Calculated properties

HgAlSbSe [R3m, #160] by PET-OMat-S (machine-learned potential) → incompressibility 42 GPa
YCuSn2S4 [P2/m, #10] by EV93 (remark: doubtful) → mh* (harmonic average over directions) 0.439 m0
Sn4Ge2S3Te3 [P2/m, #10] by r2SCAN → cell parameter a 7.387 angstrom, b lattice parameter 4.197 angstrom, cell parameter along the c axis 10.58 angstrom, mass per unit volume 5.563 g/cm3, average nearest-neighbor distance ⟨dNN⟩ 2.824 angstrom, lattice angle β of the conventional cell 90.77 degrees
VMo2Si3C6 [P3m1] by r2SCAN → cell parameter a 3.126 angstrom, cell parameter along the c axis 15.98 angstrom, mass per unit volume 4.900 g/cm3, average nearest-neighbor distance ⟨dNN⟩ 1.919 angstrom, shortest Si–X distance (X in the first shell) 1.891 angstrom, longest center-to-vertex distance in the Si coordination polyhedron 1.919 angstrom
In4TeS3 [C2/m], Cm order with 50% unlike pairs by PBEsol (remark: doubtful: it relaxed to a cell whose proportions differ from the given one's by over 8%) → atomic volume 25.2 Å^3/atom
Be2GeSiAs4 [Fmm2] by HSE06 → atomic volume 19.2 Å^3/atom
Pt5Cu [P-62m, #189] by HLE17 → DOS near EF (about ±0.2 eV) 1.605 states/eV per atom
TiNi3 [P21/m] by r2SCAN → ΔHf -0.41 eV atom⁻¹ [experiment: TiNi3 (P63/mmc): formation enthalpy = -140.3 kJ/mol]
Al4TaC5 [I4/m, #87] by PBEsol → DOS near EF (about ±0.2 eV) 0.487 states/eV per atom
TlFeSe2 [C2/m] by HSE03 (remark: not the ground state; doubtful) → atomic volume 25.9 Å^3/atom [experiment: volume = 25.75 Å³/atom (diffraction)]
Cr2InC [P6_3/mmc, #194] by PBEsol → DOS near EF (about ±0.2 eV) 1.032 states/eV per atom, spin polarization near the Fermi level 17.15 %, largest local magnetic moment (spin contribution) 0.562 Bohr magnetons
Cd2HfZrN4 [Imma, #74], Imma order with 62% unlike pairs by LDA → DOS near EF (about ±0.4 eV) 0.121 states/eV per atom
Sc4H11F [Cm, #8] by PET-MAD-S 1.6 (machine-learned potential) → incompressibility 84 GPa
Zr4TaC5 [I4/m, #87] by r2SCAN → atomic volume 12.6 Å^3/atom
Ta8Nb2Pd [C2/m, #12], +1.6% uniaxial strain along [010] by PBEsol → DOS near EF (about ±0.4 eV) 0.958 states/eV per atom, strain-induced change in total energy 2.322 meV/atom, longitudinal stress in uniaxial tension (+) or compression (−) 2.649 GPa
MoCu3Co2 [P-6m2, #187] by PBEsol → total magnetic moment per atom 0.57 Bohr magnetons per atom